Computed values

Q: What does AK13 give for ordered GaP0.6As0.4 [Cm] (at p = 3 GPa)?
A: The calculated E_gap is 2.2 eV.
When GaP0.6As0.4 (alloy, F-43m) at ambient pressure is measured, the band gap is 2.1 eV (300 K).

Q: What does r2SCAN+D4 give for ordered Cd0.25Zn0.75Te [P-4m2]?
A: The calculated Eg^dir is 1.594 eV.